According to EAM (force field), Fe<sub>2</sub>Pt<sub>3</sub>Ni<sub>3</sub> (P4mm) (-2% uniaxial strain along [001]) has a cell volume per atom of 12.2 Å³ per atom.
At the DFT-PBEsol level, Cs<sub>2</sub>Pb<sub>2</sub>Br<sub>3</sub>I<sub>3</sub> (Pmmm) (at 1 GPa) shows a lattice parameter a of 5.761 angstrom, a lattice parameter b of 5.985 angstrom, a lattice constant c of 12.36 angstrom, a ρ<sub>calc</sub> of 5.067 g/cm3, a mean distance to the closest neighbouring atom of 3.194 angstrom and a shortest bond length from Cs to its first coordination sphere of 4.138 angstrom.
At the HSE06@PBE level, HfGe<sub>2</sub>SiO<sub>8</sub> (P3) (-1.2% biaxial strain in the (0001) plane) shows a calculated band gap E<sub>g</sub> of 5.48 eV.
At the PET-OMat-S (machine-learned potential) level, WMoPt<sub>3</sub>Al<sub>7</sub> (P312) (-3% biaxial strain in the (11-20) plane) shows a cell volume per atom of 14.9 Å³ per atom.
At the SevenNet-l3i5 (machine-learned potential) level, PtCoSi4 (R-3m) (remark: without LO-TO splitting) shows a maximum zone-center phonon frequency (no LO-TO splitting) of 380 cm^-1.
At the DFT-PBEsol level, HfVTi<sub>2</sub>O<sub>8</sub> (Cmm2) (+1% biaxial strain in the (100) plane) shows a net magnetic moment μ of 0.08 μB per atom.
At the DFT-PBE level, ordered In<sub>0.8</sub>Al<sub>0.2</sub>P (Imm2) (-0.8% biaxial strain in the (100) plane) shows a cell volume per atom of 24.9 Å³ per atom.
At the CHGNet 0.3.0 (machine-learned potential) level, MgZnO2 (R-3m) (+2% biaxial strain in the (0001) plane) shows a cell volume per atom of 10.1 Å³ per atom.
At the rev-vdW-DF2 level, HfPtSe4 (C2/m) (+2% biaxial strain in the (100) plane) shows a strain energy of 5.730 meV/atom and a mean in-plane normal stress in the tension-positive convention of 1.969 GPa.
According to PET-OMat-S (machine-learned potential), MgTe (P6<sub>3</sub>mc) (at 3 GPa) has a cell volume per atom of 32.0 Å³ per atom.
At the DFT-r2SCAN level, Ca4Mn9O17 (C2) shows a maximum spin magnetic moment on a single atom of 4.310 Bohr magnetons.
At the WC level, CdZnSnO<sub>4</sub> (Imma) shows a cell volume per atom of 13.0 Å³ per atom.
At the TPSS level, InSbSe<sub>3</sub> (R3m) (at 8 GPa) shows a DOS within ~0.2 eV of E<sub>F</sub> of 0.352 states/eV per atom.
At the AM05 level, wurtzite GaN shows a calculated band gap E<sub>g</sub> of 1.93 eV. When it is measured, the band gap is 3.5 eV (bulk).
At the MACE-MPA-0 (machine-learned potential) level, IrCoSi2 (Pmn21) (remark: doubtful: it relaxed to a cell whose proportions differ from the given one's by over 8%) shows a VRH shear modulus G of 89.95 GPa, a Young's modulus (Voigt–Reuss–Hill average) of 232.7 GPa, a ν (Hill average) of 0.293, a longitudinal wave velocity of the polycrystalline aggregate of 5.650 km/s, a polycrystalline transverse sound velocity of 3.055 km/s and a Debye temperature derived from elastic moduli of 429.1 K.
According to DFT-PBEsol, Li2Cu2SeTe (P4mm) has a bulk elastic modulus of 49 GPa.
At the DFT-PBEsol level, rock-salt NaCl (+1% uniaxial strain along [001]) shows a ρ<sub>calc</sub> of 2.202 g/cm3, a mean distance to the closest neighbouring atom of 2.793 angstrom, a shortest bond length from Cl to its first coordination sphere of 2.793 angstrom, a d<sub>max</sub> from Cl to its first coordination shell of 2.825 angstrom and a strain averaged over the two transverse directions of -0.164 %. Experiment gives unstrained NaCl (halite, Fm-3m) a density of 2.2 g/cm³.
According to HSE06@PBE, Al<sub>3</sub>BN<sub>4</sub> (P3m1) has a calculated smallest direct gap of 5.454 eV.
According to DFT-PBE, InSbTe<sub>4</sub> (Cmmm) has a DOS within ~0.2 eV of E<sub>F</sub> of 1.107 states/eV per atom.
At the DFT-PBEsol level, Mn<sub>3</sub>NiN (P4/mmm) (-0.5% uniaxial strain along [110]) shows a cell volume per atom of 10.1 Å³ per atom. When unstrained Mn3NiN (Pm-3m) is measured, the volume is 11.74 Å³/atom (diffraction).
At the DFT-PBE level, KF (Fm-3m) (+2.4% biaxial strain in the (001) plane) shows a calculated smallest direct gap of 6.017 eV. In experiments on unstrained KF (Fm-3m), the band gap is 10.8 eV.
At the DFT-PBE level, Sn<sub>2</sub>ZrPbO<sub>6</sub> (P4/mmm) shows a directionally averaged hole effective mass (harmonic mean) of 0.472 m_0.
At the DFT-r2SCAN level, NbCo5O8 (R-3m) shows a net magnetic moment μ of 0.15 μB per atom.
According to vdW-DF-cx, AgCo<sub>2</sub> (P-3m1) (remark: without LO-TO splitting) has a maximum zone-center phonon frequency (no LO-TO splitting) of 290 cm^-1.